{"formula": "Au4PbSnP4", "sg": "Amm2, No. 38", "xc": "vdW-DF2", "mean atomic volume [Å³ per atom]": 23.9}
{"formula": "FeCoPtNi", "sg": "Pmmm, No. 47", "case": "+0.8% biaxial strain in the (001) plane", "xc": "DFT (PBE)", "mean atomic volume [Å³ per atom]": 12.5}
{"formula": "ScBiO2S", "sg": "I4mm, No. 107", "xc": "MACE-MPA-0+D3(BJ) (machine-learned potential)", "mean atomic volume [Å³ per atom]": 15.3}
{"formula": "Sn2SiC", "sg": "R3m, No. 160", "case": "at 4 GPa", "xc": "rev-vdW-DF2", "mean atomic volume [Å³ per atom]": 19.2}
{"formula": "LuAlGeO5", "sg": "Amm2", "case": "at 6 GPa", "xc": "AM05", "mean atomic volume [Å³ per atom]": 11.6}
{"formula": "moissanite-6H (SiC)", "xc": "PBE+D3(BJ)", "mean atomic volume [Å³ per atom]": 10.3, "experiment": "volume = 10.36 Å³/atom (6-layer polytype, diffraction)"}
{"formula": "ordered Ta0.125Nb0.875P", "sg": "P2/m, No. 10", "xc": "MACE-MPA-0 (machine-learned potential)", "mean atomic volume [Å³ per atom]": 16.3}
{"formula": "Ge2SbGaTe5", "sg": "P3m1, No. 156", "xc": "DFT-LDA", "mean atomic volume [Å³ per atom]": 27.0}
{"formula": "Zr2NbN3", "sg": "P-3m1, No. 164", "xc": "DFT (PBE)", "mean atomic volume [Å³ per atom]": 11.7}
{"formula": "Zr2Sb2TeSe", "sg": "P21/m, No. 11", "case": "at 3 GPa", "xc": "CHGNet 0.3.0 (machine-learned potential)", "mean atomic volume [Å³ per atom]": 23.0}
{"formula": "ScYLu2O6", "sg": "R32, No. 155", "xc": "DFT (PBE)", "mean atomic volume [Å³ per atom]": 14.0}
{"formula": "ordered Cd0.375Zn0.625S", "sg": "P3m1, No. 156", "xc": "DFT (PBEsol)", "mean atomic volume [Å³ per atom]": 21.2}